According to r2SCAN, RuPdAl2 (space group Pmma) has a bulk modulus of 196 GPa.
At the r2SCAN level, W<sub>2</sub>N<sub>3</sub> (space group P6<sub>3</sub>/mcm) shows a bulk modulus of 287 GPa.
At the r2SCAN level, Li<sub>4</sub>Cs<sub>8</sub>Ge<sub>12</sub>SbAs<sub>3</sub> (space group R3) shows a calculated least direct gap of 2.03 eV and a calculated band gap with spin-orbit coupling of 1.98 eV.
At the r2SCAN+rVV10 level, Mg5Cd3Hf4O16 (space group C2) shows a density of 6.82 g/cm³, an energy above competing phases of 50 meV/atom and a cohesive energy of 6.02 eV/atom.
According to r2SCAN+U, Mo<sub>3</sub>YO<sub>11</sub> (space group P2<sub>1</sub>) has a formation energy of -2.12 eV per atom.
According to r2SCAN+rVV10, Sr2Mg3Se5 (space group R-3m) has a shear modulus of 35 GPa and a Young's modulus of 87 GPa.
At the r2SCAN level, the TaPbSbO<sub>6</sub> (0001) surface (space group P312) shows an ionization energy of 5.90 eV.
According to r2SCAN, the Se<sub>2</sub>S (110) surface (space group C2) has a surface energy of 0.07 J/m².
At the HSE06 level, ZnBeSi<sub>2</sub>As<sub>4</sub> (space group Pc) shows a formation energy of -0.27 eV per atom.
In experiments on Ga3Ni2 (P-3m1), the volume is 13.89 Å³/atom (diffraction). At the r2SCAN level, Ga<sub>3</sub>Ni<sub>2</sub> (space group P-4c2) shows a volume of 13.8 Å³ per atom.
According to r2SCAN, Co2Ni3Pt9 (space group P2/m) (remark: the magnetic order is undecided) has a magnetic moment of 0.71 μB per atom.
As measured, ZrSiTe (P4/nmm) has a density of 6.309 g/cm³ (tetragonal, X-ray density from lattice parameters). At the r2SCAN level, ZrSiTe (space group P4/nmm) shows a density of 5.87 g/cm³, a cohesive energy of 5.11 eV/atom and a states at Fermi level of 0.228 per eV per atom.
At the Boltzmann equation in PET-OMat, on a structure that the potential relaxed and DFT didn't level, Ta<sub>2</sub>MnCu<sub>3</sub>Rb<sub>6</sub>Se<sub>4</sub>S<sub>8</sub> (space group Fddd) (temperature: 300) (remark: without scattering by spins) shows a mean lattice thermal conductivity at 300 K by the Boltzmann equation in a learned potential of 0.35 W/(m K), a lattice thermal conductivity in its best direction at 300 K by the Boltzmann equation in a learned potential of 0.57 W/(m K), a lattice thermal conductivity in its worst direction at 300 K by the Boltzmann equation in a learned potential of 0.22 W/(m K), a ratio of the best direction's lattice thermal conductivity to the worst's at 300 K by the Boltzmann equation in a learned potential of 2.55, a mean lattice thermal conductivity with one isotope of each element at 300 K by the Boltzmann equation in a learned potential of 0.35 W/(m K) and a lattice thermal conductivity along a at 300 K by the Boltzmann equation in a learned potential of 0.57 W/(m K).
According to r2SCAN+rVV10, the BiGa<sub>15</sub>Sb<sub>16</sub> (211) surface (space group I-43m) has a surface energy of 0.72 J/m².
According to r2SCAN, the TiAl<sub>6</sub>NiO<sub>12</sub> (101) surface (space group P-1) has a surface energy of 1.68 J/m².
At the r2SCAN+rVV10 level, Cs4Pr6OsI13 (space group C2/m) (remark: 4f moments left out; the magnetic order is undecided) shows a magnetic moment of 0.04 μB per atom.